DFT results

AlN (wurtzite), Mg content 33.3% and V content 16.7% of cation sites, stress-free, one quasi-random Al24Mg16V8N48 cell by DFT (LDA) (remark: not checked against measurements) → unit-cell parameter a 3.197 angstrom, unit-cell edge c 4.949 angstrom
α-MoSi2 (space group No. 139) by RPBE → a-axis lattice constant 3.231 angstrom, unit-cell edge length c 7.905 angstrom; vs measured: a = 3.2, c = 7.88 Å (tetragonal)
wurtzite Al0.75Sc0.25N with B on 8.33% of the cation sites, (0001) film at -1% biaxial strain, one quasi-random Al32Sc12B4N48 cell by DFT (PBEsol) (remark: not checked against measurements) → unit-cell parameter a 3.179 angstrom, unit-cell edge c 5.002 angstrom
Cu (space group Fm-3m), under a constant hydrostatic pressure of 8 GPa by DFT (r2SCAN) → a-axis lattice constant 3.521 angstrom; vs measured: Cu (fcc, Fm-3m) at ambient pressure: a = 3.62 Å
AlN (wurtzite), Mg content 25% and Mo content 8.33% of cation sites, stress-free, one quasi-random Al32Mg12Mo4N48 cell by DFT (PBEsol) (remark: not checked against measurements) → unit-cell parameter a 3.213 angstrom, unit-cell edge c 5.042 angstrom
wurtzite-type GaN with charge-balanced vacancy concentrations of 4.17% on the cation sublattice and 4.17% on the N sublattice, stress-free, Ga46N46 cell by DFT (r2SCAN) → unit-cell parameter a 3.195 angstrom, unit-cell edge c 5.210 angstrom
wurtzite AlN with Sc on 25% of the cation sites, (0001) film at 0% biaxial strain, one quasi-random Al36Sc12N48 cell by DFT (r2SCAN) (remark: not checked against measurements) → unit-cell parameter a 3.223 angstrom, unit-cell edge c 5.010 angstrom
polar o-ZrO2 with 6.25% of the cations replaced by Dy and 1.56% of the O sites left vacant as compensation, stress-free, one quasi-random Zr30Dy2O63 cell by DFT (r2SCAN) (remark: not checked against measurements) → unit-cell parameter a 5.298 angstrom, b lattice parameter 5.089 angstrom, unit-cell edge c 5.126 angstrom
Y–Ti co-doped polar o-phase HfO2 (Pca2_1) with Y on 12.5% and Ti on 6.25% of cation sites, compensated by vacancies on 3.12% of O sites, stress-free, one quasi-random Hf26Y4Ti2O62 cell by DFT (LDA) (remark: not checked against measurements; the polar phase is strongly distorted) → unit-cell parameter a 5.148 angstrom, b lattice parameter 5.026 angstrom, unit-cell edge c 5.033 angstrom
tetragonal Ag2Ge2Sr (space group No. 139) by DFT (r2SCAN) → a-axis lattice constant 4.4572 angstrom, unit-cell edge length c 10.8174 angstrom; vs measured: a = 4.45, c = 10.85 Å (single crystal, single-crystal X-ray diffraction)
polar orthorhombic (Pca21) Hf0.5Zr0.5O2 with Ca on 3.12% of the cation sites, compensating vacancies on 1.56% of the O sites and uncompensated vacancies on 3.12% of the O sites, stress-free, one quasi-random Zr16Hf15CaO61 cell by hybrid DFT (HSE06) (remark: not checked against measurements) → unit-cell parameter a 5.233 angstrom, b lattice parameter 5.050 angstrom, unit-cell edge c 5.085 angstrom
AlN (wurtzite), Zn content 33.3% and V content 16.7% of cation sites, stress-free, one quasi-random Al24Zn16V8N48 cell by DFT (r2SCAN) (remark: not checked against measurements) → unit-cell parameter a 3.172 angstrom, unit-cell edge c 5.072 angstrom